Computed values

[DFT-r2SCAN] trigonal Ti9VSi6 (space group P312), neutral vanadium interstitial, cell size N_atoms = 32: electronic density of states near the Fermi level (within about 0.4 eV) = 0.657 states/eV per atom
[vdW-DF2] tetragonal FeCo3Al2 (space group P4/mmm), neutral iron vacancy defect, cell size N_atoms = 24: electronic density of states near the Fermi level (within about 0.4 eV) = 0.660 states/eV per atom, spin polarisation in the vicinity of the Fermi level = -2.85 %, net magnetic moment of the simulation cell (spin only) = 13.85 Bohr magnetons, max. atomic spin moment ms = 2.684 Bohr magnetons
[DFT-PBEsol] orthorhombic HfTi3N (space group Pmn21), neutral titanium vacancy defect (13-fold site), cell size N_atoms = 30: electronic density of states near the Fermi level (within about 0.4 eV) = 0.910 states/eV per atom
[DFT-HSE06] rhombohedral Zr3ON (space group R3c): electronic density of states near the Fermi level (within about 0.4 eV) = 0.327 states/eV per atom
[vdW-DF-C09] monoclinic Co6AgCu (space group C2/m), neutral antisite silver on the cobalt sublattice (next to 3 Ag, 8 Co and 1 Cu), cell size N_atoms = 32: electronic density of states near the Fermi level (within about 0.4 eV) = 1.150 states/eV per atom, spin polarisation in the vicinity of the Fermi level = -69.89 %, net magnetic moment of the simulation cell (spin only) = 37.25 Bohr magnetons, max. atomic spin moment ms = 1.615 Bohr magnetons
[DFT-PBEsol] Sn2CdS3 (space group I4/mmm): electronic density of states near the Fermi level (within about 0.4 eV) = 0.101 states/eV per atom
[DFT-PBEsol] tetragonal LaY4Cu5 (space group P4/mmm), zirconium-on-yttrium substitution (site 2 of 2), 1 out of 16: electronic density of states near the Fermi level (within about 0.4 eV) = 0.795 states/eV per atom
[EV93] La2Ag4ZnGa3 (space group P-4m2): electronic density of states near the Fermi level (within about 0.4 eV) = 0.655 states/eV per atom
[DFT-r2SCAN] Ba2Au3Zn4Ge (space group P-4m2), Ag substituting for Au (5-fold site), 16.7% Ag: electronic density of states near the Fermi level (within about 0.4 eV) = 0.430 states/eV per atom
[r2SCAN+rVV10] orthorhombic MgPt3 (space group Cmmm), lithium-on-magnesium substitution, 1 out of 8: electronic density of states near the Fermi level (within about 0.4 eV) = 0.635 states/eV per atom
[DFT-HSE06] tetragonal RuAl5 (space group I4/mcm): electronic density of states near the Fermi level (within about 0.4 eV) = 0.360 states/eV per atom
[HISS] hexagonal YNi2Al3 (space group P6/mmm): electronic density of states near the Fermi level (within about 0.4 eV) = 0.330 states/eV per atom
[r2SCAN+D3(BJ)-ATM] Hf3Si (space group I-4): electronic density of states near the Fermi level (within about 0.4 eV) = 0.801 states/eV per atom
[DFT-PBEsol] cubic HfFeCoGa (space group F-43m), germanium-on-gallium substitution, 1 out of 8: electronic density of states near the Fermi level (within about 0.4 eV) = 0.547 states/eV per atom
[r2SCAN+rVV10] gupeiite (Fe3Si), bismuth-on-iron substitution (next to 8 Fe), 1 out of 24: electronic density of states near the Fermi level (within about 0.4 eV) = 0.757 states/eV per atom, spin polarisation in the vicinity of the Fermi level = -45.45 %, net magnetic moment of the simulation cell (spin only) = 50.54 Bohr magnetons, max. atomic spin moment ms = 2.754 Bohr magnetons
[HISS] CsCl-type RhIn (space group Pm-3m): electronic density of states near the Fermi level (within about 0.4 eV) = 0.376 states/eV per atom
[DFT-HSE06] Hf2MoFe3 (space group R-3m), W substituting for Mo, 1 in 4 (remark: not the ground state): electronic density of states near the Fermi level (within about 0.4 eV) = 0.420 states/eV per atom, spin polarisation in the vicinity of the Fermi level = 13.60 %, net magnetic moment of the simulation cell (spin only) = 22.48 Bohr magnetons, max. atomic spin moment ms = 2.749 Bohr magnetons
[HSEsol] cubic EuPt2 (space group Fd-3m): electronic density of states near the Fermi level (within about 0.4 eV) = 0.486 states/eV per atom, spin polarisation in the vicinity of the Fermi level = 19.39 %, max. atomic spin moment ms = 7.009 Bohr magnetons [experiment: ordered moment = 7 μB (single crystal, for Eu, magnetization)]
[DFT-HSE06] tetragonal MoCoGa (space group I4mm), neutral antisite molybdenum on the gallium sublattice, cell size N_atoms = 27: electronic density of states near the Fermi level (within about 0.4 eV) = 0.370 states/eV per atom, spin polarisation in the vicinity of the Fermi level = -24.92 %, max. atomic spin moment ms = 1.735 Bohr magnetons
[DFT-PBEsol] tetragonal Ti3Ru2Cu (space group P4/mmm): electronic density of states near the Fermi level (within about 0.4 eV) = 0.675 states/eV per atom
[DFT-HSE06] monoclinic Y6CSe5 (space group C2/m), neutral selenium interstitial, cell size N_atoms = 36: electronic density of states near the Fermi level (within about 0.4 eV) = 0.282 states/eV per atom
[DFT (LDA)] orthorhombic TaNb2WS8 (space group Imm2): electronic density of states near the Fermi level (within about 0.4 eV) = 0.572 states/eV per atom
[DFT-HSE06] Mo2V2STe7 (space group P3m1): electronic density of states near the Fermi level (within about 0.4 eV) = 0.266 states/eV per atom, spin polarisation in the vicinity of the Fermi level = 11.01 %, max. atomic spin moment ms = 1.704 Bohr magnetons
[DFT-r2SCAN] tetragonal Fe2Co (space group I4/mmm), manganese-on-cobalt substitution, 1 out of 9: electronic density of states near the Fermi level (within about 0.4 eV) = 0.407 states/eV per atom, spin polarisation in the vicinity of the Fermi level = -31.80 %, max. atomic spin moment ms = 2.995 Bohr magnetons